Calculations on rhombohedral YOF with r2SCAN yield a ΔH<sub>f</sub> of -4.21 eV atom⁻¹. When it is measured, the formation enthalpy is -1235 kJ/mol (powder, 298 K, oxide melt drop solution calorimetry). Calculations on the GaInAs<sub>2</sub>/Ga<sub>2</sub>AsSb heterostructure with an anion-first interface and +0% strain in Ga<sub>2</sub>AsSb with HSE06 with PBE spin-orbit shift and PBE potential alignment (remark: positive if it keeps its carrier in the second material) yield a valence-band discontinuity ΔE<sub>V</sub> of 0.331 eV and a ΔE<sub>CB</sub> of -0.226 eV. Calculations on PaB<sub>2</sub>P<sub>2</sub>N<sub>7</sub> (No. 31) with r2SCAN yield a shear modulus G of 116 GPa and a Young modulus of 251 GPa. With PBE, we obtain for the (010) surface of ScSbTe (Cmcm) a γ<sub>surf</sub> of 0.01 J/m^2. Calculations on CuAu-ordered CuAlSe2 (P-4m2) with DD-r2SCANH with spin-orbit coupling yield a computed energy band gap of 2.31 eV. In experiments on CuAlSe2 (chalcopyrite, I-42d), the band gap is 2.7 eV (direct). Calculations on Cu<sub>4</sub>Bi<sub>5</sub>S<sub>10</sub> (No. 12) with r2SCAN yield a magnetic moment per atom of 0.00 μB per atom. Calculations on the Si(111) surface with 2/3 ML of H and 1/3 ML of Cl at a strain of +0.5% with PBEsol yield an E<sub>graft</sub> of -0.225 eV per site. Calculations on HfO2: monoclinic HfO2 with 1 C and 1 F added, and 3 O removed, in charge state −1, structure 676e54 with r2SCAN yield an E<sub>rel</sub> (start = 0) of -0.99 eV. Calculations on SiGeO<sub>4</sub> of CHA topology incorporating 10 CH<sub>2</sub> linkers with our DFT code (rVV10) yield an ε<sub>s</sub> of 3.90, a binding energy E<sub>b</sub> of adsorbed H<sub>2</sub>O of 55.2 kJ mol⁻¹ and a theoretical density of 1.99 g/cm^3. With r2SCAN, we obtain for β-VO<sub>5</sub>P a ΔH<sub>f</sub> of -2.43 eV atom⁻¹. In experiments on VO5P (phase not stated), the formation enthalpy is -1658.5 kJ/mol (298 K). With r2SCAN, we obtain for NiCu2Be3 (P-3m1) a magnetic moment per atom of 0.00 μB per atom. With r2SCAN, we obtain for Au2ZrGa (Fm-3m) an energy relative to competing phases of 95 meV atom⁻¹ and a Fermi-level density of states of 0.30 per eV per atom. With r2SCAN, we obtain for NiAs-type BaO (No. 194) a ΔH<sub>f</sub> of -2.74 eV atom⁻¹. Measurements on BaO (Fm-3m) find a formation enthalpy of -553.5 kJ/mol. With VASP (PBE), we obtain for Pd deposited on −2%-strained Pd(100) at 400 K and 0.5 ML/s a terrace migration energy E<sub>m</sub> of 0.698 eV, a step-descent barrier of 0.877 eV, a log₁₀ of the island density N in cm⁻² of 12.79, a bare seed fraction at 1 ML of 30.7 % and a proportion of atoms entering the seed by place exchange of 0.0 %. Calculations on BaSrO2 (P4/mmm) with r2SCAN yield a theoretical density of 5.51 g/cm^3, an energy relative to competing phases of 30 meV atom⁻¹ and a cohesive energy (E<sub>coh</sub>) of 5.22 eV atom⁻¹. Calculations on the (100) surface of LaIr (Pm-3m) with PBE yield a γ<sub>surf</sub> of 0.98 J/m^2. Calculations on SnS, doped with 10^16.3 cm⁻³ Na, grown at 400 °C with anion share 1 with our DFT code (r2SCAN) (remark: an upper limit) yield a log₁₀ of the concentration of compensating charges in cm⁻³ of 12. Calculations on 6 µm of 4H-BP, doped to 2e15 cm⁻³ with VASP (mBJ) yield a breakdown voltage (BV) of 614 V, an electric field F at α<sub>e</sub> = 10⁴ cm⁻¹ of 1.34 MV/cm and an electron drift velocity v<sub>d</sub> at breakdown of 0.865 10⁷ cm/s. With RPBE, we obtain for the (110) surface of Ni2SbAs2P (Pm) a ΔE_C (RPBE) of 3.35 eV, a ΔE<sub>ads</sub>(CH<sub>3</sub>) at the RPBE level of 0.33 eV and a RPBE ΔΔE_ads (C − CH<sub>3</sub>) of 3.02 eV. With r2SCAN, we obtain for the Ta<sub>6</sub>C<sub>2</sub>N (0001) surface (No. 162) a γ<sub>surf</sub> of 3.29 J/m^2. Calculations on GaSb:Si (N_Si = 10^18.5 cm⁻³, T<sub>growth</sub> = 400 °C, anion share = 0.5) with VASP (PBEsol with hybrid band edges) yield a log10 of the hole concentration in cm⁻³ of 18.50, a log₁₀ of the concentration of compensating charges in cm⁻³ of 15.21, a log10 of the solubility limit in cm⁻³ of 18.97 and a thermodynamic supersaturation of -0.129 eV. With optB86b-vdW, we obtain for BiSbBr<sub>6</sub> (No. 146) a magnetic moment per atom of 0.00 μB per atom. With r2SCAN, we obtain for the Re<sub>3</sub>As<sub>7</sub> (211) surface (No. 229) an electron work function of 4.85 eV. Calculations on ZnMg<sub>2</sub>O<sub>3</sub> (No. 164) with r2SCAN yield a ΔH<sub>f</sub> of -2.49 eV atom⁻¹. With r2SCAN, we obtain for TlAcSi (No. 74) a theoretical density of 9.00 g/cm^3, a cohesive energy (E<sub>coh</sub>) of 3.89 eV atom⁻¹ and a Fermi-level density of states of 0.27 per eV per atom. With r2SCAN+rVV10, we obtain for the (001) surface of matlockite-type BaIF (P4/nmm) a γ<sub>surf</sub> of 0.19 J/m^2. With PBE, we obtain for Al<sub>2</sub>Ba (No. 191) a magnetic moment per atom of 0.00 μB per atom. Calculations on MgB2H2F6 (P-3) with r2SCAN yield a ΔH<sub>f</sub> of -2.53 eV atom⁻¹. With HSE06, we obtain for MgSr<sub>2</sub>TeO<sub>6</sub> (No. 12) a computed energy band gap of 4.58 eV. Calculations on TiN/HfO<sub>2</sub> (1.8 nm)/SiO<sub>2</sub> (0.5 nm) with 3 N in the oxygen plane and 4 W in the contact plane with PBEsol interface lineup with HSE06 oxide band edges yield an effective work function (EWF) of 4.41 eV. Calculations on the Ca<sub>3</sub>Si<sub>5</sub> contact to 3 × 10²⁰ cm⁻³ doped Si with La first and 3/3 Sn in atomic plane 1 with VASP (PBE) yield a Fermi level depth in the slab's bands of 0.00 eV, a base-10 logarithm of the contact resistivity to n-type material of -9.33 Ω cm² and a log10 specific contact resistivity, p-type of -8.56 Ω cm². With our DFT code (PBEsol), we obtain for Al2O3: α-Al2O3 with 1 Al and 1 H added, in charge state +2, structure 061ae0 an E<sub>rel</sub> (start = 0) of 0.38 eV.